## Li2NbBiO6 (space group R-3), (11-20) surface, 5.3 Å film
DFT (PBEsol) results
conduction band minimum below the vacuum level: 5.75 eV

## MoSeTe (space group P63mc, hexagonal), 2D sheet, 1 monolayer
HSEsol results
calculated electronic band gap: 1.87 eV

## CdKSb (space group P4/nmm, tetragonal)
DFT (r2SCAN) results
cell parameter a: 4.827 Å
lattice parameter c: 8.283 Å
ρ: 4.702 g/cm^3
average nearest-neighbor distance ⟨d_NN⟩: 3.180 Å
smallest interatomic separation: 2.979 Å
lab value: a = 4.778, c = 8.277 Å (tetragonal, powder XRD)

## Ge2SSe (space group P21/m), sheet, 4 layers
DFT (r2SCAN) results
remark: doubtful
direction-averaged hole mass m_h (harmonic mean): 0.753 m_0